Computed values

TiTa (R-3m)
functional: PET-OMAD-S (machine-learned potential)
average volume per atom: 17.4 Å³ per atom

carborundum (Cm)
functional: TPSS
average volume per atom: 10.6 Å³ per atom
experimental value: SiC (24-layer polytype, R3m): volume 10.37 Å³/atom (diffraction)